First-principles data

## Ag<sub>2</sub>Na<sub>3</sub> [#123]
GGA-PBEsol results
mean atomic volume: 24 A^3/atom

## Cd2HgS3 [I-4m2], -2% biaxial strain in the (001) plane
PET-OMat-S+D3(BJ) (machine-learned potential) results
mean atomic volume: 25 A^3/atom

## AgInCu<sub>2</sub>Au<sub>2</sub> [#107]
MACE-MPA-0 (machine-learned potential) results
mean atomic volume: 18 A^3/atom

## Al<sub>6</sub>PAs<sub>2</sub>Sb<sub>3</sub> [#6]
PET-MAD-S 1.6 (machine-learned potential) results
remark: without LO-TO splitting
maximum zone-center phonon frequency (no LO-TO splitting): 391 cm-1

## Be2RuPt [P4/mmm], at 4 GPa
GGA-PBE results
mean atomic volume: 11 A^3/atom

## Cd<sub>4</sub>KP<sub>3</sub> [#166]
PET-OMat-S (machine-learned potential) results
ΔE<sub>f</sub>: -0.2 eV atom⁻¹

## tungsten digermanide [#139]
SevenNet-l3i5 (machine-learned potential) results
mean atomic volume: 15 A^3/atom

## BiNaSSe [#160]
revPBE+D3(BJ) results
remark: doubtful
hole effective mass (harmonic mean over directions): 0.816 m0

## HgMg<sub>6</sub>Te<sub>7</sub> [#160], on the lattice of Cd6HgTe7
GGA-PBE results
electron band mass: 0.11 m0

## SnTaTiS<sub>6</sub> [#156], at 4 GPa
PBE+D3(BJ) results
mean atomic volume: 18 A^3/atom

## Nb<sub>2</sub>ZrN<sub>3</sub> [#139], on the lattice of TiNb2N3
GGA-PBE results
electronic density of states near the Fermi level (within about 0.2 eV): 0.401 states/eV per atom

## SnAl<sub>2</sub>Ga<sub>2</sub>O<sub>8</sub> [#12], +1% biaxial strain in the (100) plane
GGA-PBEsol results
electron band mass: 0.31 m0

## SnPtS4 [P2/m]
PBE+D3(BJ) results
smallest first-neighbour distance of platinum: 2.405 angstrom
longest Pt bond length in the first coordination shell: 2.406 angstrom

## Co<sub>4</sub>MoTi [#216]
PET-OMat-S (machine-learned potential) results
G<sub>Hill</sub>: 107.0 GPa
modulus of elasticity (Hill average): 271.6 GPa
C<sub>11</sub>: 313.6 GPa
C<sub>12</sub>: 137.4 GPa
C<sub>44</sub>: 121.8 GPa
Poisson's ratio (Voigt–Reuss–Hill average): 0.269

## 4H-carbon, +1.6% uniaxial strain along [0001], other dimensions held
GGA-PBEsol results
lowest zone-centre optic mode frequency (negative when imaginary): 386.4 cm-1
relative permittivity ε<sub>r</sub> (electronic contribution, averaged over directions): 5.907
direction-averaged n(0): 2.430
optical anisotropy Δn (n<sub>e</sub> − n<sub>o</sub>): 0.086
measured: unstrained C (diamond, Fd-3m): electronic permittivity 5.66 (square of refractive index), refractive index 2.42 (at 514.5 nm); unstrained C (graphite, P63/mmc): size of the birefringence 0.5 (single crystal)

## Al<sub>2</sub>GaNAs<sub>2</sub> [#44]
GGA-PBE results
ΔE<sub>f</sub>: -0.4 eV atom⁻¹

## NiFeMn [#156], +5.4% shear strain between [0001] and [1-100]
WC results
electronic density of states near the Fermi level (within about 0.2 eV): 1.272 states/eV per atom
avg. Fermi velocity v<sub>F</sub>: 2.806 10⁵ m/s

## Ni<sub>2</sub>NbSc [#6], -3% uniaxial strain along [001]
MACE-MPA-0 (machine-learned potential) results
ΔE vs. the undeformed cell: 2.698 meV/atom
tension-positive uniaxial stress: -1.903 GPa

## Sc<sub>3</sub>YIn<sub>4</sub>N<sub>8</sub> [#156]
revTPSS results
ΔE<sub>f</sub>: -0.7 eV atom⁻¹

## Ni<sub>3</sub>CoSi<sub>8</sub> [#47]
GGA-PBE results
remark: doubtful
electronic density of states near the Fermi level (within about 0.4 eV): 0.180 states/eV per atom

## WTaCN [Pm], +1.5% biaxial strain in the (001) plane
r²SCAN results
length of lattice vector a: 5.139 angstrom
b: 2.969 angstrom
c lattice constant: 11.47 angstrom
ρ: 14.84 g/cm^3
average nearest-neighbour interatomic distance: 2.197 angstrom
smallest first-neighbour distance of tungsten: 2.155 angstrom

## Ga<sub>2</sub>InAs<sub>2</sub>Sb [#44], -2% biaxial strain in the (001) plane
DFT-LDA results
ΔE vs. the undeformed cell: 6.333 meV/atom
mean in-plane stress (negative in compression): -2.024 GPa

## Ga<sub>2</sub>Sc<sub>3</sub>N<sub>5</sub> [#139]
r²SCAN results
ΔE<sub>f</sub>: -1.3 eV atom⁻¹

## β-magnesium arsenide [#164], -1% biaxial strain in the (10-10) plane
PBE+D3(BJ) results
mean atomic volume: 21 A^3/atom
measured: unstrained Mg3As2 (Pn-3m): volume 22.70 Å³/atom (diffraction)